{"compound": "orthorhombic Sc₂GaAs", "space_group": "#63", "method": "r2SCAN meta-GGA", "V/N [Å3/atom]": 20.4}
{"compound": "orthorhombic RbBiCdTe₃", "space_group": "#63", "method": "HSE06 hybrid DFT", "calculated smallest direct gap [eV]": 1.48}
{"compound": "tetragonal Cu₂CdSnTe₄", "space_group": "#82", "method": "r2SCAN meta-GGA", "calculated density [g/cm³]": 5.97, "E_hull (compound itself excluded from the hull) [meV/atom]": 13, "E_coh [eV/atom]": 2.92, "total density of states (TDOS) at E_F [per eV per atom]": 0.02, "observed": "Cu2CdSnTe4 (monoclinic): density 6.14 g/cm³"}
{"compound": "tetragonal Al₂CTe", "space_group": "#122", "method": "the study of doping limits (r²SCAN, against HSE06's band edges)", "n-type dopability limit below the conduction-band minimum (CBM) [eV]": -1.66, "p-type Fermi level limit above E_v [eV]": 0.55}
{"compound": "1T-TiSe₂", "method": "r²SCAN+rVV10", "energy barrier for interlayer sliding [meV/Å^2]": 3.14}
{"compound": "monoclinic KMo(PO₄)₂", "space_group": "#12", "method": "r²SCAN+U", "remark": "the magnetic order is undecided", "magnetization M [μB per atom]": 0.08}
{"compound": "trigonal In₂SeS", "space_group": "#156", "system": "neutral point defect V_{Se}", "method": "r²SCAN+rVV10", "change in net spin moment caused by a single vacancy [μ_B]": 0.00}
{"compound": "tetragonal Cu₂MgGeTe₄", "space_group": "#121", "system": "neutral point defect V_{Cu}", "method": "r2SCAN meta-GGA", "change in net spin moment caused by a single vacancy [μ_B]": 0.00}
{"compound": "rhombohedral FePd₂₃Sb₁₂Te₁₂", "space_group": "#146", "method": "r2SCAN meta-GGA", "V/N [Å3/atom]": 21.2}
{"compound": "hexagonal MgCo₆Ge₆ (11-21) surface", "space_group": "#191", "system": "NSP calculation", "method": "r2SCAN meta-GGA", "surface formation energy [J/m2]": 1.60}
{"compound": "Nd2AgSe", "space_group": "R-3m", "method": "r²SCAN+rVV10", "calculated density [g/cm³]": 7.16, "E_hull (compound itself excluded from the hull) [meV/atom]": 99, "total density of states (TDOS) at E_F [per eV per atom]": 0.77}
{"compound": "Li2Ti6O13", "space_group": "C2/m", "method": "HSE06 hybrid DFT", "calculated E_g [eV]": 4.69, "observed": "band gap 3.52 eV (powder)"}